Simulation summary

formula & symmetry & case & theory & remark & maximum zone-center phonon frequency (no LO-TO splitting) [cm-1] & experiment \\
\hline
TiOs2Pb & Fm-3m, cubic & - & hybrid DFT (HSE06) & without LO-TO splitting & 213 & - \\
BCl & P4_2/nmc, tetragonal & at a pressure of 0.5 GPa & DFT (LDA) & without LO-TO splitting & 1402 & BCl (P42/nmc) at ambient pressure: highest zone-centre phonon = 1302 cm⁻¹ (Raman and infrared spectroscopy) \\